crystal & symmetry & case & theory & V/N [Å3/atom] & experiment \\
\hline
Ca-Pd-Ag-Zn compound CaPd2AgZn2 & P-3m1 & - & r2SCAN+rVV10 & 17.9 & - \\
magnesium cadmium zinc oxide (MgCdZnO3) & P6_3mc & - & r²SCAN & 13.2 & - \\
Ba3 Ca1 Cl1 Sb1 Te2 & Immm & - & mBEEF & 40.5 & - \\
gold zinc germanide (AuZn2Ge) & P6_3/mmc & - & PBEsol & 17.1 & - \\
Ba1 Cd1 O1 Te1 & P6_3mc & - & PET-OMAD-S+D3(BJ) (machine-learned potential) & 26.3 & - \\
magnesium copper phosphide (MgCuP) & F-43m & - & PBEsol+D3(BJ) & 15.4 & - \\
ZrNb2W & P4/mmm & - & r²SCAN & 18.6 & - \\
C3 N2 V6 & C2/m & - & r2SCAN+SOC & 9.5 & - \\
As2 In1 Na1 O7 & C2 & - & SevenNet-l3i5 (machine-learned potential) & 13.9 & As2 In1 Na1 O7 (C2/c): volume = 13.10 Å³/atom (293 K, diffraction) \\
Pd-Cu-Ga compound PdCu2Ga & P4/mmm & - & SCAN & 12.9 & - \\
ordered Mg1.5Zn0.5GeO4 & P-3m1 & - & r2SCAN+rVV10 & 10.9 & - \\
ordered ZnS0.2Se0.6Te0.2 & R3m & - & vdW-DF3-opt1 & 22.9 & - \\
C1 N2 Si1 Ta4 & Pmm2 & - & HSE06 & 12.3 & - \\
ZrGeO4 (zirconium germanate) & Cmmm & (010)-plane biaxial strain: -2.25% & MACE-MPA-0 (machine-learned potential) & 11.1 & unstrained ZrGeO4 (I41/a): volume = 10.41 Å³/atom (diffraction) \\
Ni-Cu-Al compound NiCuAl2 & P3m1 & - & r²SCAN & 13.1 & - \\
H5NCl2 & Imm2 & at 8 GPa & r2SCAN+D3(BJ) & 10.5 & - \\
lanthanum lutetium niobium sulfide (LaLuNb2S8) & I-4 & - & r²SCAN & 23.6 & - \\
Ba-Sr-Ga compound BaSrGa & F-43m & - & MS-B86bl & 43.3 & - \\
MgSnO3 (magnesium metastannate) & P2_1/m & -2.4% strain applied along the [010] axis & LDA & 12.7 & - \\
ZnO & F-43m & -1.6% uniaxial strain along [110] & LDA & 11.5 & unstrained ZnO (P63mc): volume = 11.90 Å³/atom (293 K, diffraction) \\
yttrium gallium hydride (YGaH6) & R-3m & (0001)-plane biaxial strain: +1% & PBEsol & 8.3 & - \\
Cu2 Hg1 S1 Se3 Ti1 & Cm & - & PBEsol & 21.9 & - \\
Ta-Al compound TaAl2 & Cmmm & - & PBEsol & 15.8 & - \\
Ti3Mo3Ge2Si & P-62m & -2% uniaxial strain along [0001] & PBEsol & 15.0 & - \\